Simulation summary

crystal, space group, case, measured, theory, remark, result
Zn3Cd3S5Se, P3m1, -, -, DFT-PBEsol, -, cell length a 3.977 Å; c 19.68 Å; density 4.759 g/cm³; average nearest-neighbor distance ⟨dNN⟩ 2.391 Å
In2GaAlO6, P-6m2, -0.75% biaxial strain in the (0001) plane, -, DFT-PBE, -, cell length a 3.304 Å; c 12.20 Å; density 6.079 g/cm³; average nearest-neighbor distance ⟨dNN⟩ 1.983 Å; distance from gallium to the closest atom in its first coordination shell 1.907 Å; distance from Ga to its farthest first-shell neighbor 2.009 Å
Ta6GeSi, Pm-3, under biaxial strain of -1% in the (001) plane, -, MACE-MPA-0 (machine-learned potential), -, E_strain 4.713 meV per atom; ⟨σ∥⟩ (tension positive) -4.758 GPa
rock-salt PbS, -, "ε_[001] = +2.4%, uniaxial", -, PET-MAD-S 1.6 (machine-learned potential), -, "E_strain 5.406 meV per atom; σ (uniaxial, tension positive) 2.599 GPa"
HgCd2MgS4, Amm2, -, -, PET-MAD-S 1.6 (machine-learned potential), -, mean atomic volume 24.9 A^3/atom
Li2AuSn, F-43m, +1.2% biaxial strain in the (111) plane, -, DFT-r2SCAN, -, electronic density of states near the Fermi level (within about 0.2 eV) 0.249 states/eV per atom; average band velocity magnitude at EF 10.67 10⁵ m/s; E_strain 2.142 meV per atom; ⟨σ∥⟩ (tension positive) 1.931 GPa
Pd2PtCoSi4, Pm, -, -, DFT-PBE, -, cell length a 5.513 Å; unit-cell parameter b 3.449 Å; c 6.008 Å; density 8.420 g/cm³; average nearest-neighbor distance ⟨dNN⟩ 2.375 Å; conventional unit-cell parameter β 90.52 °
NbTaO4, Cmmm, -, -, r2SCAN+rVV10, -, electronic density of states near the Fermi level (within about 0.2 eV) 0.464 states/eV per atom
GeCSe4, C2/m, -, -, DFT-PBEsol, -, mean atomic volume 26.4 A^3/atom
TaSSe, P3m1, -, -, DFT (LDA), -, electronic density of states near the Fermi level (within about 0.2 eV) 0.501 states/eV per atom; average band velocity magnitude at EF 5.311 10⁵ m/s
Ga3Pb3Ca2, P-4m2, lattice parameters set to Ca2Pb3Si3 values, -, PW91, -, computed electronic band gap 0.00 eV
Sn2Ag3Co3, R3m, -, -, DFT-PBE, -, net spin moment 0.50 μ_B/atom
CGeSi14, P-42m, -, -, DFT-PBEsol, doubtful: the gap is so narrow that the bands may be crossed or inverted, computed minimum vertical band gap 0.156 eV
Mg3PCl3, Pm-3m, -, -, DFT-PBE, -, electron effective mass m* 0.35 m_e
gamma′-Fe4C, Pm-3m, -, -, PET-OMat-S (machine-learned potential), -, G_VRH 47.18 GPa; Young's modulus (Voigt–Reuss–Hill average) 131.2 GPa; C11 314.1 GPa; C12 143.6 GPa; C44 31.05 GPa
rock-salt NaF, -, under biaxial strain of +2% in the (001) plane, unstrained NaF (Fm-3m): optical gap 10.71 eV, HSE06@PBE, -, computed minimum vertical band gap 8.523 eV